Simulation summary

Calculations on Mn4NbZr3 (Pmmm, orthorhombic) with MACE-MPA-0 (machine-learned potential) yield an average volume per atom of 16 Å^3/atom.

Calculations on Al3Co4Ti (P4/mmm, tetragonal) with r²SCAN yield an average volume per atom of 12 Å^3/atom.

With CHGNet 0.3.0 (machine-learned potential), we obtain for MoGe2 (molybdenum digermanide) (P6222, hexagonal) an average volume per atom of 15 Å^3/atom. Experiment gives MoGe2 (Pnma) a volume of 15.65 Å³/atom (diffraction).

Calculations on B4SrTa (P6/mmm, hexagonal) with r²SCAN yield an average volume per atom of 11 Å^3/atom.